Simulation summary

| formula | space group | system | theory | remark | result | observed |
|---|---|---|---|---|---|---|
| BaSr2Y | P4/mmm, No. 123 | - | DFT-HSE06 | - | softest optical mode frequency at q = 0 (negative if unstable) 50.77 1/cm | - |
| ordered Mg0.75Cd0.25S | P-43m, No. 215 | uniaxially strained by -1.5% along [001] | DFT (LDA) | - | strain energy 0.484 meV per atom; σ_uniaxial (tensile > 0) -0.439 GPa | - |
| HfSi5Mo2Ru4 | I4/mmm, No. 139 | - | PET-OMAD-S (machine-learned potential) | - | Hill-averaged shear modulus G_H 93.06 GPa; Young's modulus (Voigt–Reuss–Hill average) 246.9 GPa; single-crystal elastic constant C11 349.7 GPa; single-crystal elastic constant C12 187.2 GPa; single-crystal elastic constant C13 177.9 GPa; single-crystal elastic constant C33 353.6 GPa | - |
| AgAlSTe | Cc | - | BEEF-vdW | - | conduction-band effective mass 0.16 m_e | - |
| dicobalt boride | I4/mcm, No. 140 | under biaxial strain of -0.8% in the (001) plane | DFT-PBEsol | - | mean atomic volume 8.3 Å³/atom | unstrained Co2B (I4/mcm): volume = 8.85 Å³/atom (diffraction) |
| V2GaC | R-3m | - | DFT-PBEsol | - | softest optical mode frequency at q = 0 (negative if unstable) 130.9 1/cm; ρ_ab (phonon-limited, 300 K) 20.11 μΩ cm; 300 K lattice-scattering resistivity along c 20.24 μΩ cm; λ 0.329; electron mean free path λ (300 K) 6.425 nm | - |
| tellurium | P3_121, No. 152 | uniaxially strained by +1% along [0001] | PET-OMat-S (machine-learned potential) | - | softest optical mode frequency at q = 0 (negative if unstable) 77.19 1/cm | - |
| YInF4 | C2/c, No. 15 | - | DFT-r2SCAN | - | mean high-frequency relative permittivity 2.837; zero-frequency electronic refractive index (directional average) 1.684 | - |
| rhombohedral Sb | R-3m | - | DFT-r2SCAN | - | mean atomic volume 31.6 Å³/atom | volume = 30.14 Å³/atom (diffraction) |
| Co2HfGa | P4/mmm | -1.5% biaxial strain in the (001) plane | DFT-HSE06 | - | near-Fermi-level density of states (DOS, window half-width ≈ 0.2 eV) 0.296 states/eV per atom; avg. Fermi velocity v_F 5.363 10⁵ m/s; strain energy 6.352 meV per atom; average in-plane stress (σ_xx + σ_yy)/2 (tensile > 0) -5.254 GPa | - |
| Rb2SeBr4 | I4/mmm, No. 139 | - | PET-OMat-S (machine-learned potential) | without LO-TO splitting | highest Γ-point phonon frequency 162 1/cm | - |
| KYRuH6 | F-43m, No. 216 | - | PBE0 | - | computed direct band gap 4.531 eV; Hill-averaged shear modulus G_H 32.94 GPa; Young's modulus (Voigt–Reuss–Hill average) 84.31 GPa; single-crystal elastic constant C11 124.2 GPa; single-crystal elastic constant C12 33.63 GPa; single-crystal elastic constant C44 26.57 GPa | - |